First-principles data

Calculations on C7H3F2N (space group P2_1/m) (pressurized to 3 GPa) with GW (G0W0 from PBEsol) yield a calculated smallest direct gap of 5.555 eV.
With rev-vdW-DF2, we obtain for ZnLiCl3 (space group Cmc2_1) a volume of 21.6 Å³/atom.
Calculations on Ni2FeTe4 (space group C2/m) with PBEsol+DMFT yield a largest lasting moment of a d shell in the paramagnet of 0.563 μB, a largest instantaneous moment of a d shell of 1.752 μB and a mass enhancement of the quasiparticles of 1.429.
With mTASK, we obtain for InNaCs2Cl6 (space group Fm-3m) a mean electron effective mass of 0.73 m_e.
With PBEsol, we obtain for Cd6S2Se3Te (space group Pm) (+1.6% [001] uniaxial strain, lateral dimensions fixed) a calculated band gap of 0.25 eV.
Calculations on TiN (space group P63/mmc) (at 1.5 GPa) with WC (remark: doubtful) yield a mean Fermi velocity of 3.515 10⁵ m/s.
With PBEsol, we obtain for Mo2CdCaO8 (space group I-4) an elastic Debye temperature of 342.6 K.
Calculations on Xe (space group Fm-3m) with HSE06+D3 yield a mean electron effective mass of 0.45 m_e.
With PBEsol+DMFT, we obtain for CrMo2Zr2C5 (space group R3m) (-1% axial strain in the [0001] direction) a largest lasting moment of a d shell in the paramagnet of 1.481 μB and a largest instantaneous moment of a d shell of 2.324 μB.
Calculations on Al3LaMg4 (space group P4/mmm) ((100) in-plane biaxial strain of -3%) with r2SCAN yield a density of states within about 0.2 eV of the Fermi level of 0.322 states/eV per atom, an energy relative to the unstrained cell of 14.31 meV/atom and a mean in-plane stress, positive in tension of -3.318 GPa.
With LAK, we obtain for Al2InB2Sb4P (space group Imm2) (cell parameters taken from InAl2B2Sb4As) (remark: doubtful) a mean electron effective mass of 0.22 m_e.
When C8H8N2O2 (C2/c) at ambient pressure is measured, the volume is 9.64 Å³/atom (173 K, diffraction). Calculations on C8H8N2O2 (space group C2/c) (pressurized to 4.5 GPa) with rVV10 yield a volume of 7.7 Å³/atom.
With rVV10, we obtain for Al2Ir2FeMnHf2 (space group P-4m2) a formation energy of -0.65 eV/atom.
With MGGAC, we obtain for HfTi2PdNi3P4 (space group Pm) (-1% biaxial strain in the (001) plane) a density of states within about 0.4 eV of the Fermi level of 0.319 states/eV per atom.
With PBEsol, we obtain for HfLa2CaO6 (space group P-6m2) a calculated band gap of 0.37 eV.
Calculations on Ga4AlN2As3 (space group R3m) (+1% biaxial strain in the (0001) plane) with PBEsol yield a density of states within about 0.2 eV of the Fermi level of 0.073 states/eV per atom, an energy relative to the unstrained cell of 1.637 meV/atom and a mean in-plane stress, positive in tension of 1.764 GPa.